First-principles data

crystal & space group & case & functional & remark & result & experiment \\
\hline
ordered Ge₀.₂₅Si₀.₇₅O₂ & P2/m & - & PBE0@PBE & - & calculated widest gap near the Fermi level 6.668 eV; calculated gap between filled and empty levels 6.668 eV & - \\
CsKAg₂O₂ & Immm & - & WC & - & mean electron effective mass 0.48 m_e & - \\
1T-HfS₂ & P3̄m1 & 2D sheet, 1L & r²SCAN & - & ionization energy 6.71 eV & - \\
ordered MoSe₁.₇₅S₀.₂₅ & R3m & - & rev-vdW-DF2 & doubtful: it includes the strain energy of another functional's geometry & formation energy -0.72 eV/atom & - \\
BaCd₂Sb₂ & P3̄m1 & neutral Sb-site vacancy, 30 atoms per supercell, pure elements as reference & GGA-PBEsol & - & formation energy 2.05 eV & - \\
CsGeBr2Cl & Cm & (010) surface, 4.0 Å film & GGA-PBE & - & calculated smallest direct gap 3.402 eV & - \\
InBAlAs₃ & Imm2 & (100)-oriented surface, slab thickness = 5.7 Å & GGA-PBEsol & - & work function 4.65 eV & - \\
Ba₂ZrSnO₆ & P4/mmm & - & HSE & - & calculated widest gap near the Fermi level 3.842 eV; calculated gap between filled and empty levels 3.842 eV & BaZr0.5Sn0.5O3 (alloy, Pm-3m): band gap = 4.2 eV (UV-vis diffuse reflectance at room temperature) \\
Mg₂CdZnO₄ & R3m & (112̄0)-oriented surface, slab thickness = 7.8 Å & vdW-DF & - & electron affinity 4.20 eV & - \\
Pb₃SSeTe & I4mm & (100)-oriented surface, slab thickness = 4.4 Å & HSE & - & ionization energy 5.19 eV & - \\
ordered Ta₀.₅Nb₀.₅C & P6̄m2 & (112̄0)-oriented surface, slab thickness = 7.8 Å & PW91 & - & density of states within about 0.2 eV of the Fermi level 0.669 states/eV per atom & - \\
SnGe₂SeTe₂ & P3m1 & As replacing Te (3-fold site), 1-in-8 replacement & GGA-PBE & - & lattice constant a 4.170 Å; lattice constant c 10.97 Å; mean distance from the doped site to its 3 nearest neighbours 2.611 Å; change in volume per atom -2.519 % & - \\
MoReS₃Se & Pm & 2D sheet, 1L & rSCAN & doubtful & work function 4.85 eV & - \\
LiMgN & - & thin film exposing the (101) face, ~12 Å thick, outermost Li replaced by Ag & rev-vdW-DF2 & - & ionization energy 3.41 eV & - \\
ordered CdS₀.₇₅Te₀.₂₅ & R3̄m & (112̄0)-oriented surface, slab thickness = 5.8 Å & r²SCAN & - & mean distance to the nearest neighbour 2.708 Å; distance between the film's outermost nuclei 4.402 Å; shortest distance between two atoms 2.643 Å & - \\
FeAl & - & thin film exposing the (110) face, ~8 Å thick, outermost Al replaced by Sn & GGA-PBEsol & - & net magnetic moment 1.06 μB/atom & - \\
ZnTe & - & (110)-oriented surface, slab thickness = 12.9 Å & GGA-PBEsol & - & mean distance to the nearest neighbour 2.591 Å; distance between the film's outermost nuclei 11.13 Å; shortest distance between two atoms 2.570 Å & - \\
1T-PtSe2 & P-3m1 & neutral Se-on-Pt antisite, 27-atom cell, Pt-rich & optB88-vdW & doubtful: it includes the strain energy of another functional's geometry & formation energy 2.37 eV & - \\
ordered Sn₀.₅Ge₀.₅S & Cm & (010)-oriented surface, slab thickness = 3.9 Å & DFT-LDA & - & ionization energy 4.98 eV & - \\
CrTaN₂ & Cm & (010)-oriented surface, slab thickness = 4.1 Å & DFT-LDA & not the ground state; doubtful: it includes the strain energy of another functional's geometry & surface energy 1.97 J/m2 & - \\
MgW & - & thin film exposing the (100) face, slab thickness of about 12 Å & GGA-PBE & - & density of states within about 0.2 eV of the Fermi level 0.792 states/eV per atom & - \\
In₂Ga₂SSe₃ & P3m1 & biaxially strained by +1% in the ordered crystal's own (0001) plane & PBE+D3(BJ) & - & lattice constant a 3.889 Å; lattice constant c 16.05 Å & - \\
ordered Mg₀.₈Zn₀.₂O & - & thin film exposing the (100) face, ~13 Å thick ({211} of the parent cubic lattice), outermost Mg replaced by Ca & PBE+D3(BJ) & - & ionization energy 2.95 eV & - \\
Sr₂FeH₆ & Fm3̄m & (111)-oriented surface, slab thickness = 12.9 Å & TPSS & doubtful: it includes the strain energy of another functional's geometry & surface energy 0.49 J/m2 & - \\